ramsdellite O2Ti (Pnma), lead-for-titanium substitution (Pb_{Ti}), sublattice concentration 1/8; GFN1-xTB (tight binding); computed largest spacing between adjacent energy levels near the Fermi level 2.051 eV; computed energy gap between occupied and unoccupied states 2.051 eV; vs observed: undoped O2Ti (anatase, I41/amd): band gap = 3.28 eV (commercial powder, 9 m2/g)
orthorhombic CaO3V (Pnma), sodium-for-calcium substitution (Na_{Ca}), sublattice concentration 1/8; PBEsol+DMFT; largest local d moment surviving at long times in the paramagnet 0.353 Bohr magnetons; max. d-shell μ_inst 1.557 Bohr magnetons
Rh-Co compound RhCo4 (R-3m); PBEsol+DMFT; largest local d moment surviving at long times in the paramagnet 0.869 Bohr magnetons; max. d-shell μ_inst 1.660 Bohr magnetons; ratio of the quasiparticle effective mass to the band mass 2.284
cubic O2Zn; HSE; computed largest spacing between adjacent energy levels near the Fermi level 4.515 eV; computed energy gap between occupied and unoccupied states 4.515 eV; vs observed: O2Zn (Pa-3): band gap = 4.6 eV (nanostructure, optical absorption)
Ba-Mg-Au compound BaMg6Au4 (P-6m2); r²SCAN; ρ 7.508 g/cc; average nearest-neighbor distance ⟨d_NN⟩ 2.834 Å; unit-cell parameter a 7.901 Å; unit cell dimension c 4.382 Å; mean nearest-neighbour (NN) distance of gold for a coordination number of 8 2.868 Å
L21 AlCo2Mn (1 1 0), slab thickness = 4.0 Å; LDA; magnetization M 1.08 μB/atom
NaAg2BiBr6 (R3), Pt substituting for Na, 1 in 4; WC (remark: doubtful: it includes the strain energy of another functional's geometry); substitutional energy 4.83 eV
yttrium scandium niobium germanide YScNb2Ge2 (P4mm); WC; electronic density of states near the Fermi level (within about 0.4 eV) 0.811 states/eV per atom
Ta-Mo-Cr compound Ta3Mo4Cr (P4/mmm), (1 1 0) face, slab thickness = 8.9 Å; GGA-PBEsol; electronic density of states near the Fermi level (within about 0.2 eV) 0.823 states/eV per atom
Sr-Ti-Pd compound SrTiPd6 (P4/mmm), neutral strontium monovacancy (V_{Sr}), 32-atom host supercell, chemical potentials taken from the elemental phases; HSE (remark: doubtful: it includes the strain energy of another functional's geometry); defect formation energy 3.33 eV
MoO2Cl2 (Cc), neutral Cl vacancy (site 2 of 2), 30-atom cell; r²SCAN+rVV10 (remark: doubtful: the result may have an error that comes from the set-up or the analysis); highest spin moment of any atom 0.373 Bohr magnetons
Ba-Ir-In compound BaIrIn2 (Cmcm), (0 0 1) face, slab thickness = 4.0 Å; HSE (remark: doubtful: it includes the strain energy of another functional's geometry); surface energy per unit area 0.83 J m-2
BiOS2Sb (Cmme), nitrogen-for-sulfur substitution (N_{S}) (4-fold site), sublattice concentration 1/12; HSE06+D3(BJ) (remark: doubtful: it includes the strain energy of another functional's geometry); substitutional energy 3.60 eV
Cu-Ag-Au-Al compound Cu2Ag4Au2Al (Cm); LDA (remark: doubtful: it includes the strain energy of another functional's geometry); energy relative to the composition-weighted average of Ag4Au4Al and Cu4Ag4Al in their Cm forms -6.963 meV atom⁻¹
Rh-Co compound RhCo3 (R-3m); MACE-MPA-0 (machine-learned potential); second-order elastic constant C44 88.52 GPa; Poisson's ratio (Voigt–Reuss–Hill average) 0.281
zincite (OZn), zirconium-for-zinc substitution (Zr_{Zn}), sublattice concentration 1/18; TASK; R at 589 nm 0.668 %; n(589 nm) 0.965; k (589 nm) 0.157; n(193 nm) 1.986; k (193 nm) 0.415